compound	symmetry	method	remark	volume [Å^3/atom]	measured
CuAu-ordered Al0.5Ga0.5N	-	WC	-	11.2	-
fct FePt	-	PBEsol	-	13.5	volume = 13.70 Å³/atom (diffraction)
Be2MgZn2O5 (beryllium magnesium zinc oxide)	Cm, No. 8	PBEsol	-	9.6	-
2H-SeZn	-	PBEsol	-	22.4	volume = 22.39 Å³/atom (diffraction)
NbV intermetallic	Cmmm, No. 65	SevenNet-l3i5 (machine-learned potential)	doubtful: it relaxed to a cell whose proportions differ from the given one's by over 8%	16.1	-
WMo2S6 (tungsten molybdenum sulfide)	Cm, No. 8	PET-MAD-S 1.6+D3(BJ) (machine-learned potential)	-	17.8	-
Ga2NbO12Pb4V	I4/mmm, No. 139	PET-OMat-S (machine-learned potential)	-	12.6	-
CuAuTe (copper gold telluride)	Cmcm, No. 63	MACE-MPA-0 (machine-learned potential)	-	23.3	-
rhombohedral perovskite GaLaO3	-	PBE	-	12.2	volume = 11.91 Å³/atom (diffraction)
2H-MoTe2	P63/mmc, No. 194	rev-vdW-DF2	-	25.6	volume = 24.96 Å³/atom (diffraction)
cristobalite-like AsBO4	-	r2SCAN	-	11.4	volume = 11.26 Å³/atom (diffraction)
PtCoNi6 intermetallic	P4/mmm, No. 123	PBE	-	11.6	-
chalcopyrite GeP2Zn	I-42d, No. 122	MACE-MPA-0 (machine-learned potential)	-	20.6	volume = 20.05 Å³/atom (diffraction)
SSeSn	P63mc, No. 186	rev-vdW-DF2	-	24.6	-
CHf3N2	P6322, No. 182	PBEsol	-	11.6	-
Hf3W3C2N4	P321	LDA	-	10.7	-
ordered AuZn0.25Cd0.75	R-3m, No. 166	PBEsol	-	17.7	-
CuNi11Al4 intermetallic	Pm-3m, No. 221	PET-OMat-S (machine-learned potential)	-	11.4	-
GaVGe2 (gallium vanadium germanide)	P3m1, No. 156	PET-OMat-S (machine-learned potential)	-	20.1	-
ordered Sn0.25Si0.75O2	C2/m, No. 12	PBEsol	-	8.9	-
Ba2SrTi3O9	P3m1	MACE-MPA-0 (machine-learned potential)	-	13.1	-
ordered Si0.5Ge0.5	Pmma, No. 51	PET-OMAD-S (machine-learned potential)	-	21.2	-
SrCaSi (strontium calcium silicide)	Pnma, No. 62	LDA	-	28.1	volume = 30.63 Å³/atom (diffraction)
layered α-AlLiO2	-	PBEsol	-	8.1	AlLiO2 (P41212): volume = 10.43 Å³/atom (345 K, diffraction)